{"compound": "wurtzite GaN", "space_group": "P63mc", "experimental value": "highest zone-centre phonon = 692 cm⁻¹ (300 K, inelastic x-ray scattering)", "method": "GGA-PBE", "remark": "without LO-TO splitting", "highest phonon wavenumber at q = 0 (without LO–TO splitting) [1/cm]": 657}
{"compound": "CuNiInF₆", "space_group": "P4₂nm, no. 102", "method": "PBE+U", "E_form [eV atom⁻¹]": -2.27}
{"compound": "Ni₂Cu₃", "space_group": "I4/mmm, no. 139", "system": "+2% axial strain in the [110] direction", "method": "GGA-PBEsol", "calculated energy gap [eV]": 0.00}
{"compound": "CoNiSi₂", "space_group": "Pmn2₁, no. 31", "method": "MACE-MPA-0 (machine-learned potential)", "cell volume per atom [Å^3/atom]": 11.8}
{"compound": "ScTiH4", "space_group": "R-3m", "method": "GGA-PBEsol", "cell volume per atom [Å^3/atom]": 7.8}
{"compound": "Li2Au3F6", "space_group": "C2/m", "method": "GGA-PBEsol", "remark": "doubtful: the average over energy may be far from the value at the Fermi level itself, and can even change the other way", "DOS near EF (about ±0.4 eV) [states/eV per atom]": 0.386}
{"compound": "TaNb₄N₅", "space_group": "R3̄m, no. 166", "method": "GGA-PBE", "E_form [eV atom⁻¹]": -0.97}
{"compound": "SrSnHf₂O₆", "space_group": "P4/mmm, no. 123", "method": "GGA-PBEsol", "density [g cm⁻³]": 7.971, "average nearest-neighbor distance [Å]": 2.214, "lattice constant a [Å]": 4.094, "unit-cell edge length c [Å]": 8.193, "mean distance between the strontium site and the 12 closest atoms [Å]": 2.877}
{"compound": "BaLaCo₂O₆", "space_group": "P4/mmm, no. 123", "system": "ferromagnetic order", "method": "GGA-PBEsol", "cell volume per atom [Å^3/atom]": 11.3}
{"compound": "InGaNAs", "space_group": "P3m1, no. 156", "system": "-1.2% axial strain in the [0001] direction", "method": "PET-OMAD-S (machine-learned potential)", "E_strained − E_unstrained [meV per atom]": 1.498, "tension-positive uniaxial stress [GPa]": -2.091}
{"compound": "WNbS₂Se₂", "space_group": "P3m1, no. 156", "system": "-1.5% equibiaxial strain in (0001)", "method": "GFN1-xTB (tight binding)", "DOS near EF (about ±0.2 eV) [states/eV per atom]": 0.745, "E_strained − E_unstrained [meV per atom]": 4.111, "average in-plane stress (σxx + σyy)/2 (tensile > 0) [GPa]": -2.611}
{"compound": "As₅P₃O₁₂", "space_group": "P1, no. 1", "method": "PBE+D3(BJ)", "remark": "doubtful", "mean distance between the phosphorus site and the 3 closest atoms [Å]": 1.648}
{"compound": "NaBiHf₂O₆", "space_group": "Fm3̄m, no. 225", "method": "r2SCAN meta-GGA", "density [g cm⁻³]": 8.424, "average nearest-neighbor distance [Å]": 2.205, "lattice constant a [Å]": 8.143, "mean distance between the hafnium site and the 6 closest atoms [Å]": 2.036}
{"compound": "In₃GaAl₂P₆", "space_group": "P3m1, no. 156", "method": "PBE0@PBE", "calculated minimum direct band gap [eV]": 2.318}
{"compound": "CdS (cadmium sulfide)", "space_group": "F4̄3m, no. 216", "system": "fixed CdSe cell", "experimental value": "unstrained CdS (wurtzite, P63mc): band gap = 2.5 eV (bulk)", "method": "GW (G0W0 from PBE)", "calculated minimum direct band gap [eV]": 1.352}
{"compound": "Pb₂ZrSnO₆", "space_group": "Pmm2, no. 25", "system": "-0.5% equibiaxial strain in (001)", "method": "GGA-PBE", "directionally averaged hole effective mass (harmonic mean) [mₑ]": 0.656, "E_strained − E_unstrained [meV per atom]": 0.536, "average in-plane stress (σxx + σyy)/2 (tensile > 0) [GPa]": -1.073}